Calculated properties

compound	symmetry	system	functional	remark	calculated bandgap energy [eV]	lab value
ZnCuYCa	No. 216	-	HSE06	-	0.00	-
Mo₄W₃Ta	No. 47	-	LAK	-	0.00	-
InBiS₃	No. 11	-	r²SCAN	-	1.61	InBiS3 (Pnma): band gap 1.3 eV (film, 500 nm, optical absorption)
V₃HfN₄	No. 139	-	BEEF-vdW	-	0.00	-
Ga₂BP₃	No. 36	-0.75% uniaxial strain along [010]	MS0	-	1.74	-
Zn₂ZrMg	No. 123	-	HSE06	-	0.00	-
Cd4MgZnSe5Te	Cm	-	r2SCAN-L	-	1.06	-
beta-TiAl₂O₅	-	+1% uniaxial strain along [001]	HISS	-	5.59	-
CdZn₃S₂Se₂	No. 8	-	HSE06	-	2.41	-
CaBa	No. 194	-	HISS+SOC	-	0.00	-
NbCrSr₂O₆	No. 12	-	CAM-B3LYP	not the ground state	6.60	NbCrSr2O6 (Fm-3m): band gap 2.36 eV (diffuse reflectance)
MgCdSn2Sb4	I-4	-	HISS	-	0.96	-
BeTe	F-43m	+1.12% shear strain between [110] and [001]	HSE06	-	2.66	unstrained BeTe (F-43m): band gap 2.8 eV
Sn₂HgBeAs₄	No. 121	-	HSE06	-	0.44	-
MoTaGe₂Si₂	No. 12	-	PBEsol+DMFT	-	0.00	-
Zn5S2Se3	I-4m2	-	mBJ	-	3.04	ZnS0.4Se0.6 (alloy, F-43m): band gap 2.83 eV (film, optical transmittance)
YBa₃	No. 225	-	GGA-PBEsol	-	0.00	-
NiHf	P21/m	-	HSE06	-	0.00	-
AlIn₂NP₂	No. 119	on the lattice of In2AlNAs2	SCAN+rVV10	-	0.22	-
Cd3PBrI2	Pm	-1.5% uniaxial strain along [010]	HSE06	-	2.05	-
LaTeF	C2/m	-	rev-vdW-DF2	-	1.10	-
Cu₄AuEr	No. 216	+2.4% biaxial strain in the (001) plane	GGA-PBEsol	-	0.00	-
Sn₃Se₄Te₂	No. 164	on the lattice of Pt3Se4Te2	N12-SX	-	0.00	-
orthorhombic TaLaO₄	-	-	optB86b-vdW	-	3.49	-